Computed values

Lu2OSeF2 (space group #166) was studied in PET-OMat-S (machine-learned potential), where its mean atomic volume equals 14.8 Å3/atom.

Ag4IrCu (space group #97) was studied in HSE12s, where its calculated bandgap equals 0.00 eV.

Ca3Ga2As4 (space group C2/c) was studied in r2SCAN meta-GGA (remark: doubtful), where its ε_∞ (isotropic average) equals 9.718 and its long-wavelength index of refraction (isotropic average) equals 3.117.

Within r²SCAN+SOC, YZrGe (space group #129) is found to have a mean atomic volume of 23.2 Å3/atom.

Within DFT (PBEsol), CsYW2O8 (space group #164) is found to have a ΔH_f of -2.58 eV/atom.

Within PET-OMat-S (machine-learned potential), MnVF6 (space group #148) is found to have a bulk elastic modulus of 12 GPa.

Within WC, TaW4Ru (space group #35) is found to have a near-Fermi-level density of states (DOS, window half-width ≈ 0.2 eV) of 0.827 states/eV per atom.

Within vdW-DF3-opt1, BSi2P (space group I-42d) is found to have a mean atomic volume of 15.2 Å3/atom.

Within r2SCAN meta-GGA, Al5As3Sb2 (space group #44) (remark: without LO-TO splitting) is found to have a highest optical phonon frequency at Γ of 358 1/cm.

Within r2SCAN meta-GGA, perovskite potassium zinc trifluoride (space group #221) (under biaxial strain of +1.5% in the (001) plane) is found to have an isotropic average of the lattice thermal conductivity tensor at 300 K of 2.993 W/mK, a κ_L perpendicular to c at 300 K of 2.879 W/mK, a c-axis lattice thermal conductivity at 300 K of 3.220 W/mK and a mean phonon thermal conductivity κ_ph at 300 K, excluding phonon-isotope scattering of 3.001 W/mK. When unstrained KZnF3 (Pm-3m) is measured, the thermal conductivity is 5.5 W/(m K) (295 K).

LaRhGe3 (space group #107) was studied in HSE06 hybrid DFT, where its mean atomic volume equals 19.7 Å3/atom.

NaRb2TlF6 (space group R-3) (-1.5% biaxial strain in the (0001) plane) was studied in r2SCAN meta-GGA (remark: without LO-TO splitting), where its highest optical phonon frequency at Γ equals 497 1/cm.

Within DFT (PBEsol), MnCoNiZn (space group #216) is found to have a mean atomic volume of 11.2 Å3/atom.

CaCd2ZnSe4 (space group R3m) (at 2 GPa) was studied in DSH+SOC, where its calculated smallest direct gap equals 2.273 eV.

Within PET-OMAD-S (machine-learned potential), PbHgSSe (space group #156) is found to have an elastic stiffness coefficient c44 of 14.13 GPa, a Hill-averaged Poisson ratio of 0.351, a polycrystalline longitudinal sound velocity of 2.907 km s⁻¹, a transverse acoustic velocity v_T in polycrystalline form of 1.394 km s⁻¹ and a Debye temperature derived from elastic moduli of 154.4 K.

Within HSE06 hybrid DFT, Ba3Sr (space group I4/mmm) is found to have a calculated bandgap of 0.00 eV.

Within evGW0@r²SCAN, NaBiSSe (space group #160) is found to have a calculated smallest direct gap of 2.278 eV.

W3MoS3Se5 (space group #156) (under biaxial strain of +1% in the (0001) plane) was studied in PET-OMAD-S+D3(BJ) (machine-learned potential) (remark: without LO-TO splitting), where its highest optical phonon frequency at Γ equals 415 1/cm.

Within r2SCAN meta-GGA, ScIr3B2 (space group #191) is found to have a (ρλ)_c of 15.49 10⁻¹⁶ Ω m².

hexagonal close-packed aluminium (under uniaxial strain of -1.6% in the [0001] direction) was studied in HSE06 hybrid DFT, where its calculated bandgap equals 0.00 eV. Measurements on unstrained Al (Fm-3m) find a band gap of 0 eV (a metal, no gap).

Ba3Y4O9 (space group #146) was studied in DFT (PBEsol), where its calculated bandgap equals 3.43 eV. As measured, it has a band gap of 5.59 eV (powder, diffuse reflectance).

ScPt2Zn3 (space group P6/mmm) (+1% biaxial strain in the (0001) plane) was studied in HISS, where its near-Fermi-level density of states (DOS, window half-width ≈ 0.2 eV) equals 0.481 states/eV per atom, its strain energy per atom equals 1.823 meV atom⁻¹ and its direction-averaged in-plane stress σ_ip (positive for tension) equals 1.981 GPa.

Within r²SCAN+rVV10, TaNiGe (space group P-6m2) (remark: doubtful: it includes the strain energy of another functional's geometry) is found to have a ΔH_f of -0.31 eV/atom.

Within rVV10, InGeS3 (space group #12) (under biaxial strain of -2% in the (001) plane) is found to have a min. optical phonon freq. at Γ (imag. as negative) of 28.78 1/cm.

Within HSE06 hybrid DFT, AuIn (space group #221) is found to have a near-Fermi-level density of states (DOS, window half-width ≈ 0.2 eV) of 0.400 states/eV per atom and a Fermi-surface average of v_F of 12.66 10⁵ m/s.

Within r2SCAN meta-GGA, Cd3PBrI2 (space group #6) (under uniaxial strain of -1.5% in the [010] direction) (remark: without LO-TO splitting) is found to have a highest optical phonon frequency at Γ of 346 1/cm.

Within DFT-LDA, RhCo3Al4 (space group #123) is found to have a mean atomic volume of 11.5 Å3/atom.

Within MS2, B2 PdAl (space group Pm-3m) is found to have a near-Fermi-level density of states (DOS, window half-width ≈ 0.2 eV) of 0.311 states/eV per atom and a Fermi-surface average of v_F of 10.03 10⁵ m/s.

Within B3PW91, Li2B2ZrO6 (space group #166) is found to have a calculated smallest direct gap of 5.112 eV.

Within r2SCAN meta-GGA, Ir2Co5NiGe4 (space group Fmm2) is found to have a calculated bandgap of 0.00 eV.

Ca2CdNSb (space group #123) was studied in DFT (PBEsol), where its near-Fermi-level density of states (DOS, window half-width ≈ 0.2 eV) equals 0.099 states/eV per atom, its arithmetic mean of the Voigt and Reuss shear moduli equals 46.66 GPa, its Hill-averaged Young's modulus equals 113.9 GPa, its elastic stiffness coefficient c11 equals 129.3 GPa, its elastic stiffness coefficient c12 equals 22.90 GPa and its elastic stiffness coefficient c13 equals 45.59 GPa.

Within DFT (PBEsol), Ti2FeIr2PdAl2 (space group #115) (remark: without LO-TO splitting) is found to have a highest optical phonon frequency at Γ of 356 1/cm.